DFT results

TiAl3N4 (P-43m, no. 215) / DFT-LDA / magnetization M: 0.0 μB per atom
GeSi2C2Sn (Imm2, no. 44), 6 GPa / GGA-PBEsol / volume per atom: 14 A^3/atom
Zn5S4Se (R3m, no. 160) / GGA-PBE / hole eff. mass (directional harmonic avg.): 0.400 m0
HfPtSe4 (P2/m, no. 10), under biaxial strain of -2.4% in the (100) plane / PBE+D3(BJ) / volume per atom: 22 A^3/atom
YbMn2SbBi (P3m1, no. 156), ε_[0001] = +1.6%, uniaxial / MACE-MPA-0 (machine-learned potential) / volume per atom: 26 A^3/atom
Y2HfSiO7 (Cm) / GGA-PBEsol / ⟨d⟩ from the Si site to its 4 NNs: 1.659 angstrom
Au2ClBr (I41md, no. 109) / GGA-PBEsol / calculated Eg (direct): 1.931 eV
BiAlPAs (P3m1, no. 156) / GGA-PBEsol / ρ: 5.191 g/cm3 / average nearest-neighbour interatomic distance: 2.503 angstrom / unit-cell edge length a: 4.020 angstrom / lattice parameter c: 7.814 angstrom / ⟨d⟩ from the Bi site to its 4 NNs: 2.838 angstrom
CsRbMnCl4 (I4mm), spins ferromagnetic / PBE0 / largest single-site spin moment (m_max): 4.596 Bohr magnetons
tungstenite (tungsten disulfide) (P63/mmc, no. 194) / rev-vdW-DF2 / volume per atom: 18 A^3/atom; vs measured: volume = 17.68 Å³/atom (diffraction)
cubic PZO / GGA-PBEsol / bulk modulus B0: 170 GPa; vs measured: PbZrO3 (orthorhombic (I), Pbam): bulk modulus = 154 GPa (Birch-Murnaghan fit with K' fixed at 4, high-pressure X-ray diffraction)
TaSe2, sheet, +1.5% uniaxial strain along a shortest lattice vector, other dimensions held / GGA-PBE / average nearest-neighbour interatomic distance: 2.613 angstrom / thickness excluding van der Waals radii: 3.339 angstrom / shortest bond length from Se to its first coordination sphere: 2.613 angstrom / maximum first-shell bond length around selenium: 2.624 angstrom
MgZn3O4 (P3m1) / MACE-MPA-0 (machine-learned potential) / VRH shear modulus G: 41.79 GPa / Hill-averaged Young's modulus: 113.1 GPa / elastic stiffness constant C11: 192.4 GPa / elastic stiffness constant C12: 109.4 GPa / elastic stiffness constant C13: 91.51 GPa / elastic stiffness constant C33: 187.8 GPa
rock-salt silicon carbide (Fm-3m, no. 225) / GGA-PBEsol / volume per atom: 8 A^3/atom; vs measured: SiC (R3m): volume = 10.33 Å³/atom (diffraction)
NdMn2Si2 (I4/mmm, no. 139), ε_[001] = +1%, uniaxial / r2SCAN meta-GGA / N(E) within ~0.2 eV of EF: 0.617 states/eV per atom / spin polarisation of the electronic states near the Fermi level: -29.26 % / largest single-site spin moment (m_max): 2.670 Bohr magnetons; vs measured: unstrained NdMn2Si2 (I4/mmm): ordered moment = 2.83 μB (for Nd, 1.6 K, neutron diffraction)
chalcopyrite MgSiN2 (I-42d), +1.6% uniaxial strain along [001], other dimensions held / vdW-DF-cx (remark: doubtful: it includes the strain energy of another functional's geometry) / strain energy Es: 1.692 meV atom⁻¹
Na2Zn2CSe (P4mm, no. 99), ε_[001] = +2.4%, uniaxial / vdW-DF-cx / calculated band gap: 0.6 eV
AuHgH3 (Pm-3m, no. 221) / PET-MAD-S 1.6 (machine-learned potential) / volume per atom: 11 A^3/atom
ScAsSe2Te (R3m, no. 160), in the ScSbSe2Te lattice / B3LYP / calculated Eg (direct): 0.986 eV
NbWMo2 (Pm, no. 6), under biaxial strain of +1.5% in the (001) plane / GGA-PBE / N(E) within ~0.2 eV of EF: 0.443 states/eV per atom / strain energy Es: 7.809 meV atom⁻¹ / avg. in-plane stress (+ = tension): 5.463 GPa
MnBi (P63/mmc), -1.2% biaxial strain in the (0001) plane / rVV10 / magnetization M: 1.7 μB per atom; vs measured: unstrained MnBi (low-temperature phase, P63/mmc): saturation moment per atom = 1.98 μB
WGeSiO6 (P2, no. 3) / r2SCAN meta-GGA (remark: doubtful: it includes the strain energy of another functional's geometry) / ΔEf: -2.1 eV atom⁻¹
Y2InN3 (P-3m1, no. 164) / PW91 (remark: without LO-TO splitting) / highest phonon wavenumber at q = 0 (without LO–TO splitting): 547 cm-1
CuCd5O6 (P31m, no. 157) / PBE+U (remark: doubtful) / N(E) within ~0.4 eV of EF: 0.028 states/eV per atom / spin polarisation of the electronic states near the Fermi level: -26.45 %
MgZnSSe (R3m, no. 160), in the CdZnSSe lattice / PET-MAD-S 1.6 (machine-learned potential) (remark: without LO-TO splitting) / highest phonon wavenumber at q = 0 (without LO–TO splitting): 317 cm-1
Ru4PbSi3 (R3, no. 146) / GGA-PBEsol / ΔEf: -0.3 eV atom⁻¹
HZO (HfZrO4) (Pc, no. 7) / GGA-PBE / hole eff. mass (directional harmonic avg.): 1.836 m0
CoVO4 (Cmmm) / PET-OMat-S (machine-learned potential) / lowest optical-branch frequency at the BZ center (negative for an imaginary mode): -212.8 cm-1
BaSrZr2O6 (P4/mmm) / LAK / me*: 0.52 m0
Pb2PTaO6 (Amm2, no. 38) / r2SCAN meta-GGA (remark: doubtful: it includes the strain energy of another functional's geometry) / ΔEf: -2.0 eV atom⁻¹
germanium selenide (GeSe), freestanding sheet, isotropic in-plane strain of +1.5% / DFT-LDA / VBM depth below vacuum: 4.8 eV
Pd2GeSi (Pmc21, no. 26), under biaxial strain of -3% in the (001) plane / GGA-PBEsol / unit-cell edge length a: 3.413 angstrom / lattice parameter b: 5.962 angstrom / lattice parameter c: 5.837 angstrom / ρ: 8.768 g/cm3 / average nearest-neighbour interatomic distance: 2.451 angstrom / shortest bond length from Si to its first coordination sphere: 2.436 angstrom